crystal, space group, case, method, remark, E_vac − E_CBM [eV], experimental value
AlAsGaN(11-20), "P3m1, No. 156", 5.3 Å film, PBEsol, -, 4.20, -
As4CdIn4S(11-20), "R3m, No. 160", 8.7 Å film, r2SCAN+D3(BJ), -, 4.12, -
S2W, "P6_3/mmc, No. 194", "2D sheet, 2 layers", PBE+D3(BJ), -, 3.92, "S2W (R3m): electron affinity = 3.62 eV (film, 1 layer, inverse photoemission with UPS)"
O3PdSr2(001), "Immm, No. 71", 19.1 Å film, HSE06@PBE, -, 2.08, -
MgO4Zn3(010), "Amm2, No. 38", 11.9 Å film, PBE+D3(BJ), -, 5.81, -
AlAsGa2Sb2(100), "Imm2, No. 44", 6.4 Å film, PBE, -, 4.66, -
AsN2Sb, -, 2D sheet, PBEsol, -, 3.16, -
CdO(110), "F-43m, No. 216", 3.5 Å film, LDA, -, 5.13, -
GaBSb2, P3m1, "(11-20) surface, 4.0 Å film", PBEsol, -, 4.23, -
AlGaP2(11-20), "P3m1, No. 156", 11.7 Å film, PBE, -, 4.05, -
HfSiO4, I41/amd, "(110) surface, 9.2 Å film", LDA, -, 3.68, -
zincblende GaN(110), -, 11.3 Å film, PBEsol+D3(BJ), -, 4.40, GaN (P63mc): electron affinity = 4.11 eV (n-type)
Ge3N4, -, "film, in (0001) orientation,, about 8 Å thick, with Sb for the outermost N", PBE+D3, -, 4.20, -
GaIn3SSe3, "Pm, No. 6", "2D sheet, 2 layers", PBEsol+D3(BJ), doubtful, 4.65, -
Sb2Se3, -, 2D sheet, PBE+D3, -, 4.49, -
O2Si(100), "Pna2_1, No. 33", 5.1 Å film, PBEsol, -, 2.85, O2Si (phase not stated): electron affinity = 0.9 eV